First-principles data

rVV10 run on ZrI4 (P2/c, No. 13), +2.4% uniaxial strain along [100] finished: computed smallest direct gap = 1.719 eV
r²SCAN run on Mg2ZnO3 (P-3m1, No. 164), -2.4% biaxial strain in the (0001) plane finished: computed smallest direct gap = 3.950 eV
GW (G0W0 from PBE) run on alpha-NaOH (Cmcm), started as Cmcm finished: computed smallest direct gap = 5.620 eV
LDA run on wurtzite CdTe (P63mc, No. 186), +0.5% biaxial strain in the (0001) plane finished: computed smallest direct gap = 0.527 eV [expt.: CdTe (P63mc): band gap = 1.47 eV (film, UV-Vis absorption)]